[LDA] MgZn2O3 (space group Cm) (remark: doubtful: it includes the strain energy of another functional's geometry): enthalpy of formation = -2.12 eV per atom
[LDA] GeCrTe3 (space group R-3) (remark: doubtful: it includes the strain energy of another functional's geometry): enthalpy of formation = -0.08 eV per atom
[GGA-PBE] Mo1 S9 W2 (space group Cmmm): enthalpy of formation = -0.09 eV per atom
[PET-OMat-S (machine-learned potential)] C1 Hf1 N2 Ti1 Zr1 (space group Amm2): enthalpy of formation = -1.51 eV per atom
[r²SCAN+D3(BJ)] ordered Al₀.₅Ga₁.₅CO (space group Pm) (remark: doubtful: it includes the strain energy of another functional's geometry): enthalpy of formation = -0.80 eV per atom
[GGA-PBEsol] C3 Ge1 Si4 Sn2 (space group Cm): enthalpy of formation = 0.32 eV per atom
[PBE+D3(BJ)] Bi1 Se4 Ta1 (space group P2/m): enthalpy of formation = -0.50 eV per atom
[PET-OMat-S (machine-learned potential)] TiSi (titanium monosilicide) (space group Cmmm): enthalpy of formation = -0.54 eV per atom; vs expt.: TiSi (Pnma): formation enthalpy = -145 kJ/mol, or -0.752 eV/atom (direct reaction calorimetry)
[LAK] Cd3 Nb2 P4 (space group P-43m) (remark: doubtful: it includes the strain energy of another functional's geometry): enthalpy of formation = -0.08 eV per atom
[revPBE] Fe2 Pd1 Pt1 (space group Pmmm) (remark: doubtful: it includes the strain energy of another functional's geometry): enthalpy of formation = -0.14 eV per atom
[r²SCAN] Cd2 Mg1 O6 Zn3 (space group Cm) (remark: doubtful: it includes the strain energy of another functional's geometry): enthalpy of formation = -1.67 eV per atom
[PET-MAD-S 1.6 (machine-learned potential)] ordered Sn₀.₂₅Si₀.₇₅ (space group Fmm2): enthalpy of formation = 0.22 eV per atom
[r²SCAN] Si3 Ta2 Ti3 (space group Ama2): enthalpy of formation = -0.70 eV per atom
[r²SCAN] Ag2 Mg1 (space group Fd-3m) (remark: doubtful: it includes the strain energy of another functional's geometry): enthalpy of formation = -0.03 eV per atom
[PET-MAD-S 1.6+D3(BJ) (machine-learned potential)] BiSbI6 (space group P312): enthalpy of formation = -0.72 eV per atom
[GGA-PBE] cubic Laves phase LaPt₂ (remark: doubtful: it includes the strain energy of another functional's geometry): enthalpy of formation = -1.06 eV per atom